{"compound": "ordered Sn0.25Si0.75", "space_group": "P-4m2", "system": "-1.5% biaxial strain in the (001) plane", "method": "PBE", "strain along the (001) plane normal [%]": 1.172}
{"compound": "ZrSnP2Cl2", "system": "sheet, on the lattice of ZrTiP2Cl2", "method": "PBEsol", "remark": "doubtful", "work function [eV]": 4.9}
{"compound": "Y2Sc5N7", "space_group": "R-3m", "system": "-2.25% biaxial strain in the (0001) plane, other dimensions held", "method": "PBEsol", "strain-induced change in total energy [meV/atom]": 20.14, "mean biaxial stress (tension positive) [GPa]": -12.16}
{"compound": "CoNi3", "space_group": "Cmmm", "system": "+1% biaxial strain in the (001) plane", "method": "PBEsol", "net spin moment [μB/atom]": 0.9, "observed": "unstrained CoNi3 (alloy, Fm-3m): saturation moment per atom 0.9625 μB (magnetic induction)"}
{"compound": "Mn2FeO3", "space_group": "P-3m1", "method": "SevenNet-0 (machine-learned potential)", "remark": "without LO-TO splitting", "highest Γ-point phonon frequency [cm^-1]": 413}
{"compound": "Ge2CO6", "space_group": "C222", "method": "r2SCAN+D3(BJ)-ATM", "E_f [eV/atom]": -1.4}
{"compound": "Mg2C2O3Te3", "space_group": "C2", "method": "PBE", "remark": "doubtful", "ε∞ (isotropic average)": 5.615, "n∞ (orientational average)": 2.369}
{"compound": "SnO (tin(II) oxide)", "space_group": "F-43m", "method": "SevenNet-l3i5 (machine-learned potential)", "remark": "doubtful: it includes the strain energy of another functional's geometry", "structural energy difference relative to the Cmc21 form [meV/atom]": 353.7}